Within r²SCAN, Ni3Cu3Ga2 [Pmmm] (+1.5% biaxial strain in the (010) plane) is found to have a cell volume per atom of 11.6 Å³/atom. dibismuth tritelluride (Bi₂Te₃) [C2/m] was studied in rev-vdW-DF2 (remark: doubtful: it relaxed to a cell whose proportions differ from the given one's by over 8%), where its cell volume per atom equals 35.7 Å³/atom. Experiment gives Bi2Te3 (R-3m) a volume of 33.87 Å³/atom (diffraction). BaNi₂Ga [P6₃/mmc] was studied in HSE, where its cell volume per atom equals 20.8 Å³/atom. HoSeH [P6̄m2] was studied in GGA-PBEsol (remark: not the ground state), where its cell volume per atom equals 15.8 Å³/atom. MoRu₅ [Cmmm] (P = 6 GPa) was studied in vdW-DF-cx, where its cell volume per atom equals 13.6 Å³/atom. Within MACE-MPA-0 (machine-learned potential), Ni₈As₂P [C2/m] (biaxially strained by -0.8% in the (001) plane) is found to have a cell volume per atom of 11.6 Å³/atom. K₃MoSe₄ [I4̄3m] was studied in GGA-PBEsol, where its cell volume per atom equals 30.6 Å³/atom. Within r²SCAN, ScNi [Pm3̄m] is found to have a cell volume per atom of 15.6 Å³/atom. In experiments on it, the volume is 15.94 Å³/atom (diffraction).